Within LDA, Cu$_{6}$Pd$_{2}$BiSb (space group P-6m2) (on the lattice of Cu6In2BiSb) (remark: doubtful: the k-mesh, or the interpolation on it, may be too coarse) is found to have a density of states within about 0.2 eV of the Fermi level of 0.364 states/eV per atom.
Within SOGGA, HfLi$_{4}$Zn (space group F-43m) is found to have a density of states within about 0.2 eV of the Fermi level of 0.358 states/eV per atom.
Within MGGAC, TiAu$_{6}$Zn (space group P4/mmm) is found to have a density of states within about 0.2 eV of the Fermi level of 0.544 states/eV per atom, a spin polarisation near the Fermi level of 11.82 % and a largest spin moment on one atom of 1.114 μB.
Ti$_{3}$Ru (space group P4/mmm) was studied in r2SCAN+SOC, where its density of states within about 0.2 eV of the Fermi level equals 1.175 states/eV per atom and its energy relative to the Immm structure equals 48.02 meV/atom.
Ge$_{3}$Si$_{4}$C$_{3}$ (space group R3m) (at 4.5 GPa) was studied in PBEsol, where its density of states within about 0.2 eV of the Fermi level equals 0.190 states/eV per atom.
tin ditelluride (space group R-3m) was studied in vdW-DF-cx, where its density of states within about 0.2 eV of the Fermi level equals 0.739 states/eV per atom, its mean Fermi velocity equals 5.358 10⁵ m/s, its shear modulus (Hill average) equals 9.09 GPa, its Young's modulus (Hill average) equals 25.59 GPa, its elastic constant C11 equals 61.32 GPa and its elastic constant C12 equals 39.44 GPa.
L10 titanium monoaluminide was studied in TPSS, where its density of states within about 0.2 eV of the Fermi level equals 0.886 states/eV per atom and its mean Fermi velocity equals 3.739 10⁵ m/s.
Nb$_{3}$C (space group Cmcm) was studied in PBEsol, where its density of states within about 0.2 eV of the Fermi level equals 0.484 states/eV per atom.
PbVF$_{6}$ (space group R-3m) was studied in LDA, where its density of states within about 0.2 eV of the Fermi level equals 0.887 states/eV per atom, its spin polarisation near the Fermi level equals 100 % and its largest spin moment on one atom equals 0.924 μB.
Within N12, Cr$_{2}$Ir (space group Cmcm) is found to have a density of states within about 0.2 eV of the Fermi level of 1.275 states/eV per atom.
Pb$_{2}$RuTaO$_{6}$ (space group P4/mmm) was studied in WC, where its density of states within about 0.2 eV of the Fermi level equals 0.273 states/eV per atom, its spin polarisation near the Fermi level equals -52.40 % and its largest spin moment on one atom equals 0.583 μB.
Within MS-PBEl, Mn$_{2}$Fe$_{2}$Ge$_{2}$N (space group C2/m) is found to have a density of states within about 0.2 eV of the Fermi level of 0.657 states/eV per atom, a spin polarisation near the Fermi level of -17.27 % and a largest spin moment on one atom of 2.064 μB.
TiPd2 (space group I4/mmm) (-1.5% uniaxial strain along [100]) was studied in TASK, where its density of states within about 0.2 eV of the Fermi level equals 0.546 states/eV per atom and its mean Fermi velocity equals 3.853 10⁵ m/s.
L21 NbCo$_{2}$Al (at 2 GPa) was studied in GAM, where its density of states within about 0.2 eV of the Fermi level equals 0.253 states/eV per atom, its mean Fermi velocity equals 3.580 10⁵ m/s, its spin polarisation near the Fermi level equals 93.94 % and its largest spin moment on one atom equals 1.145 μB. Experimentally, NbCo2Al (Fm-3m) at ambient pressure has an ordered moment of 0.67 μB (for Co).
Within PBEsol, Cu$_{2}$CoAl$_{4}$ (space group P4/mmm) is found to have a density of states within about 0.2 eV of the Fermi level of 0.413 states/eV per atom, a shear modulus (Hill average) of 69.17 GPa, a Young's modulus (Hill average) of 176.6 GPa, an elastic constant C11 of 244.0 GPa, an elastic constant C12 of 43.20 GPa and an elastic constant C13 of 101.2 GPa.
NbCu3 (space group Fm-3m) was studied in TM, where its density of states within about 0.2 eV of the Fermi level equals 0.375 states/eV per atom and its mean Fermi velocity equals 3.975 10⁵ m/s.
Within PBEsol, Co$_{6}$RhNi (space group Pmm2) is found to have a density of states within about 0.2 eV of the Fermi level of 0.999 states/eV per atom, a spin polarisation near the Fermi level of -44.49 % and a largest spin moment on one atom of 1.692 μB.
Within vdW-DF3-opt2, TaZrSTe$_{3}$ (space group P3m1) is found to have a density of states within about 0.2 eV of the Fermi level of 0.659 states/eV per atom.
MgLi5 (space group P-62m) was studied in PBEsol, where its density of states within about 0.2 eV of the Fermi level equals 0.448 states/eV per atom.
Within HISS, Fe$_{2}$PtCoNi$_{4}$ (space group P4/mmm) is found to have a density of states within about 0.2 eV of the Fermi level of 0.226 states/eV per atom, a spin polarisation near the Fermi level of -36.05 % and a largest spin moment on one atom of 3.599 μB.
CaRu$_{2}$BPb$_{2}$ (space group P4/mmm) (on the lattice of CaRu2BGe2) was studied in MVS, where its density of states within about 0.2 eV of the Fermi level equals 0.358 states/eV per atom.
Within HSE06, BaCaMn4As4 (space group Pm) (-1% biaxial strain in the (001) plane) is found to have a density of states within about 0.2 eV of the Fermi level of 0.234 states/eV per atom, a spin polarisation near the Fermi level of 21.27 % and a largest spin moment on one atom of 4.089 μB.
tetragonal CrB (space group I41/amd) (at 5 GPa) was studied in MVS, where its density of states within about 0.2 eV of the Fermi level equals 0.525 states/eV per atom.
Within rMS-RPBEl, infinite-layer SrCuO$_{2}$ (space group P4/mmm) is found to have a density of states within about 0.2 eV of the Fermi level of 0.179 states/eV per atom and a mean Fermi velocity of 6.852 10⁵ m/s.
Within LDA, AuCu$_{4}$NiSn$_{2}$ (space group Amm2) is found to have a density of states within about 0.2 eV of the Fermi level of 0.395 states/eV per atom.
Within r²SCAN, SrCoRh4P2 (space group Immm) is found to have a density of states within about 0.2 eV of the Fermi level of 0.524 states/eV per atom.
Within PBEsol, MnAu6Zn (space group C2/m) is found to have a density of states within about 0.2 eV of the Fermi level of 0.378 states/eV per atom, a spin polarisation near the Fermi level of -23.36 % and a largest spin moment on one atom of 3.976 μB.
Within MS-B86bl, TiPdZn$_{6}$ (space group C2/m) (on the lattice of TiPdAu6) is found to have a density of states within about 0.2 eV of the Fermi level of 0.650 states/eV per atom.
Ti$_{4}$FeAu$_{3}$ (space group P4/mmm) was studied in LDA, where its density of states within about 0.2 eV of the Fermi level equals 1.175 states/eV per atom.
CdY$_{2}$GaO (space group P4/mmm) was studied in WC, where its density of states within about 0.2 eV of the Fermi level equals 0.470 states/eV per atom.
Within r2SCAN+rVV10, HfNbSe$_{2}$Te$_{2}$ (space group C2/m) (+1% biaxial strain in the (100) plane) is found to have a density of states within about 0.2 eV of the Fermi level of 0.483 states/eV per atom, an energy relative to the unstrained cell of 1.768 meV/atom and a mean in-plane stress, positive in tension of 1.134 GPa.
Mn3B4 (space group Immm) (-2.4% biaxial strain in the (100) plane) was studied in r2SCAN-L, where its density of states within about 0.2 eV of the Fermi level equals 0.517 states/eV per atom, its spin polarisation near the Fermi level equals 15.19 % and its largest spin moment on one atom equals 1.945 μB. Measurements on unstrained Mn3B4 (orthorhombic, Immm) find an ordered moment of 0.44 μB (for Mn, 4.2 K, Mn II site).